{"formula": "ordered Ba0.25Sr0.75ClF", "sg": "I4mm", "xc": "PBEsol", "formation energy [eV/atom]": -3.18}
{"formula": "ScCu4In", "sg": "F-43m", "case": "uniaxial [001] strain of +1.6%", "xc": "HSE06", "lowest optical phonon at the zone centre (negative if imaginary) [cm⁻¹]": 99.12}
{"formula": "Zn3Al", "sg": "I4/mmm", "xc": "PBEsol", "volume [Å³/atom]": 14.8}
{"formula": "BaMn2Sb2", "sg": "Fmmm", "xc": "SCAN+rVV10", "net magnetic moment [μB/atom]": 1.66}
{"formula": "ordered PbZnS1.5Se0.5", "sg": "P3m1", "xc": "HSE06", "theoretical band gap [eV]": 1.57}
{"formula": "ordered Cd0.25Zn0.75Se0.75Te0.25", "sg": "Cm", "case": "uniaxial [001] strain of -3%", "xc": "PBEsol", "remark": "without LO-TO splitting", "highest zone-center phonon frequency [cm-1]": 205}
{"formula": "Ca3STe2", "sg": "P-3m1", "xc": "PET-OMAD-S (machine-learned potential)", "elastic constant C44 [GPa]": 37.23, "Poisson's ratio (Hill average)": 0.234, "longitudinal speed of sound in a polycrystal [km/s]": 4.520, "transverse speed of sound in a polycrystal [km/s]": 2.664, "elastic Debye temperature [K]": 289.7}
{"formula": "IrSi2", "sg": "P-62m", "xc": "PBEsol", "volume [Å³/atom]": 13.6}
{"formula": "SnGeSi4", "sg": "Cm", "xc": "r2SCAN", "remark": "without LO-TO splitting", "highest zone-center phonon frequency [cm-1]": 502}
{"formula": "B4P2AsSb", "sg": "R3m", "xc": "PET-OMat-S (machine-learned potential)", "volume [Å³/atom]": 13.9}
{"formula": "A15 Nb3Sn", "sg": "Pm-3n", "xc": "r2SCAN", "volume [Å³/atom]": 18.7, "experiment": "volume 18.33 Å³/atom (diffraction)"}
{"formula": "LiNbSe3", "sg": "R3c", "xc": "r2SCAN", "volume [Å³/atom]": 22.5}
{"formula": "ordered AlAs0.5Sb0.5", "sg": "P4/nmm", "xc": "HSE06", "theoretical band gap [eV]": 0.00}
{"formula": "CrB-type YSi", "sg": "Cmcm", "case": "-1.5% uniaxial strain along [010]", "xc": "r2SCAN", "lowest optical phonon at the zone centre (negative if imaginary) [cm⁻¹]": 155.3}
{"formula": "Zn5S2SeTe2", "sg": "Cm", "xc": "PBEsol", "theoretical band gap [eV]": 0.99}
{"formula": "ordered PbS0.5Se0.5", "sg": "I41/amd", "case": "at p = 1 GPa", "xc": "HSE06", "volume [Å³/atom]": 27.5}
{"formula": "Nb5Fe", "sg": "Cmmm", "case": "keeping the V5Fe lattice", "xc": "HISS", "density of states within about 0.2 eV of the Fermi level [states/eV per atom]": 0.437}
{"formula": "ordered Sn0.5Ge0.5", "sg": "Imm2", "xc": "r2SCAN", "lowest optical phonon at the zone centre (negative if imaginary) [cm⁻¹]": 37.83}
{"formula": "ordered GaP0.8Sb0.2", "sg": "R3m", "xc": "MS0", "volume [Å³/atom]": 21.8}
{"formula": "MgTa2O6", "sg": "P42/mnm", "case": "uniaxial [110] strain of -1.6%", "xc": "HSE06", "mean transverse strain [%]": 0.225}
{"formula": "MoGaOI4", "sg": "C2", "xc": "rVV10", "largest spin moment on one atom [μB]": 0.569}
{"formula": "ScIr3Al2", "sg": "P4/mmm", "xc": "PET-MAD-S 1.6 (machine-learned potential)", "formation energy [eV/atom]": -1.05}
{"formula": "SrGaInS4", "sg": "P4/nbm", "xc": "PBEsol", "remark": "without LO-TO splitting", "highest zone-center phonon frequency [cm-1]": 370}
{"formula": "YCuS2", "sg": "P2/m", "xc": "PET-OMat-S (machine-learned potential)", "bulk modulus [GPa]": 67}